Calculated properties

PtCo (space group Amm2); PET-OMat-S (machine-learned potential); volume 13.5 Å³/atom; vs experimental value: PtCo (P4/mmm): volume = 13.34 Å³/atom (diffraction)
PdNO2F6 (space group Cmmm); rev-vdW-DF2; formation energy -0.93 eV/atom